Simulation summary

crystal & symmetry & system & method & remark & result & expt. \\
\hline
Pb₂GeSiS₈ & C2/m & - & MACE-MPA-0 (machine-learned potential) & - & E_form 0.01 eV atom⁻¹ & - \\
W₄MoC₄ & I4/m & constrained to the Ta₄MoC₄ lattice & DFT (r2SCAN) & - & electronic DOS in a window of about ±0.2 eV centered on the Fermi energy 0.466 states/eV per atom & - \\
TaCu₃ & Fm-3m & - & DFT (r2SCAN) & - & electronic DOS in a window of about ±0.2 eV centered on the Fermi energy 0.347 states/eV per atom; average vF 4.740 10⁵ m/s; Drude ħω_p (rms average over x, y and z) 4.133 eV; product of resistivity and electron mean free path, averaged over directions 15.09 10⁻¹⁶ Ω m² & - \\
Sc₂Pt₄Cu₂B & I4/mmm & - & DFT (PBEsol) & without LO-TO splitting & highest-frequency Γ mode without LO–TO splitting 633 cm⁻¹ & - \\
Ga4PAsSb2 & R3m & at 6 GPa & MS-PBEl & - & electronic DOS in a window of about ±0.2 eV centered on the Fermi energy 0.019 states/eV per atom & - \\
FeAsTe & P21/c & - & PBE0 & - & frequency of the lowest Γ-point optical mode (negative values denote imaginary frequencies) 108.2 cm⁻¹ & - \\
Ga2SeTe2 & Cc & -0.5% biaxial strain in the (010) plane & DFT (r2SCAN) & - & distance from Ga to its farthest first-shell neighbor 2.688 Å; perpendicular strain ε⊥ along the (010) normal 0.242 % & - \\
KRhF₆ & R-3 & under 10 GPa pressure & PET-OMat-S (machine-learned potential) & - & volume per atom 12.0 A^3/atom & - \\
ScAl₂Si & Cmcm & - & DFT (PBEsol) & - & E_form -0.40 eV atom⁻¹ & - \\
Ir2Cu3 & C2/m & - & AM05 & - & electronic DOS in a window of about ±0.4 eV centered on the Fermi energy 0.655 states/eV per atom & - \\
TiNiCuAl & F-43m & +1% biaxial strain in the (001) plane & hybrid DFT (HSE06) & without LO-TO splitting & highest-frequency Γ mode without LO–TO splitting 316 cm⁻¹ & - \\
AlB₄N₅ & R3m & under 10 GPa pressure & DFT (r2SCAN) & - & volume change -2.846 % & - \\
HfTiBS & P-3m1 & - & DFT (r2SCAN) & - & ρ(300 K) 28.3 uOhm cm & - \\
CdZnTe₂ & Cm & - & DFT (PBEsol) & - & volume per atom 30.9 A^3/atom & - \\
WRh & Pmma & (010) plane strained biaxially by +1.2% & PET-OMat-S (machine-learned potential) & - & frequency of the lowest Γ-point optical mode (negative values denote imaginary frequencies) 89.03 cm⁻¹ & - \\
SrPbHf₂O₆ & Imm2 & uniaxially strained by +2% along [001] & DFT (r2SCAN) & - & volume per atom 13.9 A^3/atom & - \\
SrAu₂Al₃ & P6/mmm & - & DFT (LDA) & - & calculated band gap 0.00 eV & - \\
Be₃Mg₃S₅Te & P3m1 & - & MACE-MPA-0 (machine-learned potential) & - & frequency of the lowest Γ-point optical mode (negative values denote imaginary frequencies) 39.73 cm⁻¹ & - \\
Cd3HgZn2Te6 & P3m1 & at 0.5 GPa & DFT (r2SCAN) & - & frequency of the lowest Γ-point optical mode (negative values denote imaginary frequencies) 16.65 cm⁻¹ & - \\
2H-GaP & - & (11-20) plane strained biaxially by -1.5% & hybrid DFT (HSE06) & - & calculated band gap 1.89 eV & GaP (P63mc): band gap 2.19 eV (nanostructure, film, 10 K, photoluminescence excitation) \\
IrCo₇ & Fm-3m & - & LDA (VWN) & - & electronic DOS in a window of about ±0.2 eV centered on the Fermi energy 1.402 states/eV per atom; near-EF spin polarization -45.47 %; maximum site-projected spin moment 1.882 μB & - \\
Cd₄PbS₄Se & R3m & - & DFT (r2SCAN) & - & electron band mass 0.26 mₑ & - \\
Mg₂STe & P3m1 & under 4 GPa pressure & hybrid DFT (HSE06) & - & calculated Eg^dir 2.508 eV & - \\
Hg₃Mg₃ZnSe₇ & R3 & - & DFT (PBEsol) & doubtful & static dielectric constant 13.0 & - \\